Calculated properties

Within HSE06, KLaSe2 [R-3m] is found to have a calculated minimum direct energy gap of 3.45 eV.

Within r2SCAN, TiVS3 [R-3] is found to have a calculated minimum direct energy gap of 0.35 eV.

K2C2O4 [Pbam] was studied in HSE06, where its calculated band-gap energy equals 4.43 eV.

CdAlSbTe [R3m] was studied in r2SCAN, where its EPC constant λ at a p-type doping level of 0.1 holes/atom (r2SCAN) equals 0.34, its Allen–Dynes log-average phonon frequency (0.1 holes/atom, r2SCAN) equals 9.6 meV, its T_c (anisotropic, r2SCAN, 0.1 holes/atom) equals 0.1 K and its r2SCAN superconducting transition temperature at a doping of 0.1 holes per atom equals 0.1 K.

As measured, NaOCN (R3m) has a density of 1.937 g/cm³ (F5_1 type). Within HSE06+D3, NaOCN [R3m] is found to have a calculated minimum direct energy gap of 6.20 eV, a ρ of 1.98 g/cm3 and an energy relative to the most stable decomposition products of 118 meV/atom.

Experimentally, Sc2Si2O7 (C2/m) has a Young's modulus of 229 GPa (beta (type C), ceramic, 300 K, nanoindentation). Within r2SCAN+rVV10, thortveitite (Sc2Si2O7) [C2/m] is found to have an elastic shear modulus of 78 GPa and a Young's modulus (Y) of 204 GPa.

Within r2SCAN, Co4MnS8 [F-43m] is found to have a K_0 of 81 GPa.

Within r2SCAN+rVV10, TlCuTiS3 [Cmcm] is found to have a total magnetic moment per atom of 0.00 Bohr magnetons per atom.

Gd2Ni2In(1 1 1) surface [Cmmm] was studied in r2SCAN, where its specific surface energy equals 1.15 J/m^2.

Within r2SCAN, CuInSeS [I212121] is found to have a ρ of 5.26 g/cm3, an energy relative to the most stable decomposition products of 5 meV/atom and a cohesive energy per atom of 3.54 eV atom⁻¹.

Within r2SCAN+rVV10, LiBa2In7(1 1 2) surface [P-4m2] is found to have a specific surface energy of 0.72 J/m^2.

PbGa2I6 [R3] was studied in HSE06, where its total magnetic moment per atom equals 0.00 Bohr magnetons per atom.

Na2MgTe2(0 1 0) surface [Ibam] was studied in r2SCAN+rVV10, where its specific surface energy equals 0.28 J/m^2.

Mg2(BO3)F [Pnma] was studied in PBEsol, where its total magnetic moment per atom equals 0.00 Bohr magnetons per atom.

SrCaPd [P21/c] was studied in r2SCAN, where its K_0 equals 28 GPa.

FeCoSi [Pnma] was studied in r2SCAN, where its elastic shear modulus equals 49 GPa and its Young's modulus (Y) equals 136 GPa.

Within the RPA on the rivals' mixture (on r2SCAN's orbitals), C49 HfSi2 [Cmcm] is found to have a RPA energy with respect to decomposition products of 15 meV/atom.

Within r2SCAN, with independent particles, Ni5O6 [C2/m] (gap: own, wavelength: 365, period: 100, width: 30, height: 150) is found to have a n (film, λ = 365 nm) of 2.29 and a k_film(365 nm) of 1.69.

V6C2N [P-31m] was studied in r2SCAN, where its K_0 equals 273 GPa.

boron carbide (B13C2) was studied in r2SCAN, where its average volume per atom equals 7.4 A^3/atom.

Within Boltzmann equation in r2SCAN, Mg2SeS [R3m] is found to have a fraction of the phonon thermal conductivity carried by interband tunneling at 300 K (r2SCAN BTE) of 0.42 %, a r2SCAN Boltzmann-transport lattice thermal conductivity anisotropy (highest/lowest direction) at 300 K of 1.49, a smallest eigenvalue of the κ_L tensor at 300 K (r2SCAN-BTE) of 15.02 W m⁻¹ K⁻¹, a mean relative spectral width of the phonon modes at 300 K from Boltzmann transport theory at the r²SCAN level of 0.70 % and a r2SCAN direction-averaged lattice thermal conductivity κ_L at 300 K of 19.9 W m⁻¹ K⁻¹.

Within r2SCAN, Ni7Zn2Ga3(0 1 3) surface [Fmmm] (NSP calculation) is found to have a work function Φ of 4.88 eV.

Mg2Sn2As3P [C2] was studied in r2SCAN+rVV10, where its ρ equals 4.21 g/cm3, its energy relative to the most stable decomposition products equals 2 meV/atom and its cohesive energy per atom equals 3.31 eV atom⁻¹.

tetragonal scheelite BiVO4 [I41/a] was studied in r2SCAN+rVV10, where its elastic shear modulus equals 50 GPa and its Young's modulus (Y) equals 135 GPa.